First-principles data

Experimentally, Fe2B (CuAl2 type, I4/mcm) at ambient pressure has a saturation moment per atom of 1.27 μB. Calculations on Fe2B in I4/mcm (at 3 GPa) with rSCAN yield a magnetic moment of 1.55 Bohr magnetons per atom.
Calculations on Mn5Co in Amm2, no. 38 with DFT-LDA yield an E_form of -0.08 eV/atom.
Calculations on Ge5Si10C in P3m1 (+2% biaxial strain in the (0001) plane) with DFT (PBEsol) yield a mean atomic volume of 20.4 Å3/atom.
With r2SCAN+D3(BJ), we obtain for AlPSnS in P3m1, no. 156 a compression modulus of 34 GPa.
Calculations on BaCo6As2 in P4/mmm with BEEF-vdW yield a N(E) within ~0.2 eV of E_F of 1.109 states/eV per atom, a spin polarisation near the Fermi level of -45.90 % and a largest atomic spin magnetic moment of 1.896 Bohr magnetons.
Calculations on Y2RuZnC in P4/mmm, no. 123 (-1% biaxial strain in the (100) plane) with HSE06 hybrid DFT yield a mean atomic volume of 18.6 Å3/atom.
Calculations on MgCd3S3Se in Pmm2, no. 25 with HSE06 hybrid DFT yield a crystal density of 5.472 g cm⁻³ and a mean nearest-neighbour distance of 2.691 Å.
With GFN1-xTB (tight binding), we obtain for Ga2Al4P5As in Cm (+3% biaxial strain in the (001) plane) a mean atomic volume of 22.6 Å3/atom.
With DFT (PBEsol), we obtain for SbIn3O6 in P21/m, no. 11 (remark: doubtful: it relaxed to a cell whose proportions differ from the given one's by over 8%) an E_form of -1.49 eV/atom.
Calculations on Pb2H4O2SSe in Pc with r2SCAN meta-GGA (remark: doubtful: it includes the strain energy of another functional's geometry) yield an E_form of -0.29 eV/atom.
Calculations on MnRuZnGa in F-43m (spins tetrahedral) with DFT (PBEsol) yield a mean nearest-neighbour distance of 2.575 Å.
When SrO2 (I4/mmm) is measured, the volume is 13.76 Å³/atom (diffraction). Calculations on SrO2 in Pnma, no. 62 with DFT (PBEsol) yield a mean atomic volume of 17.0 Å3/atom.
With HSE06 hybrid DFT, we obtain for CoMgIn3 in Pm-3m, no. 221 a N(E) within ~0.2 eV of E_F of 0.362 states/eV per atom.
With HSE06 hybrid DFT, we obtain for BeMnO2 in I-42d, no. 122 (on the lattice of BeCdO2) a stiffness matrix element C44 of 93.83 GPa, a largest atomic spin magnetic moment of 4.551 Bohr magnetons, a Poisson's ratio (Voigt–Reuss–Hill average) of 0.265, a longitudinal sound speed in the polycrystalline material of 7.165 km/s, a shear sound speed (polycrystalline) of 4.050 km/s and a Θ_D (elastic) of 613.9 K.
With DFT (PBEsol), we obtain for CO2 in C2/m an E_form of -0.89 eV/atom.
Calculations on MnIr2Ga4 in R-3m, no. 166 with DFT (PBEsol) yield a N(E) within ~0.2 eV of E_F of 0.317 states/eV per atom, a spin polarisation near the Fermi level of -17.84 %, a G_Hill of 54.39 GPa, an aggregate Young's modulus Y (VRH) of 147.3 GPa, a stiffness matrix element C11 of 260.1 GPa and a stiffness matrix element C12 of 158.4 GPa.
Calculations on Ga4TeS3 in Pm (+1.12% shear strain between [100] and [010]) with rev-vdW-DF2 yield a hole effective mass (harmonic mean over directions) of 0.341 mₑ, a strain energy E_s of 0.308 meV atom⁻¹ and a shear stress of 0.367 GPa.
Experiment gives MgBi2O6 (P42/mnm) a band gap of 1.8 eV (approximate, n-type conducting). With AM05, we obtain for MgBi2O6 in P42/mnm, no. 136 (remark: doubtful: the k-points may have missed a band edge, or a crossing of bands) a theoretical energy gap of 0.20 eV.
Calculations on Cd2HgSSe2 in P-3m1, no. 164 with PET-OMAD-S (machine-learned potential) yield an E_form of -0.36 eV/atom.
With r2SCAN meta-GGA, we obtain for Be2Mg5S4Se3 in R3m, no. 160 an E_form of -1.36 eV/atom.
With DFT (PBEsol), we obtain for CrAu4 in I4/m (spins up-up-down) a magnetic moment of 0.24 Bohr magnetons per atom.
With SevenNet-0 (machine-learned potential), we obtain for Sr5Pd in P4/mmm, no. 123 (remark: without LO-TO splitting) a maximum zone-center phonon frequency (no LO-TO splitting) of 110 cm⁻¹.
With HISS, we obtain for FePt2Zn in Pmmm, no. 47 (spins parallel) a theoretical energy gap of 0.00 eV.
Experimentally, PuRh3 (Pm-3m) has a volume of 16.11 Å³/atom (diffraction). With HSE12s, we obtain for PuRh3 in Pm-3m, no. 221 a mean atomic volume of 15.7 Å3/atom.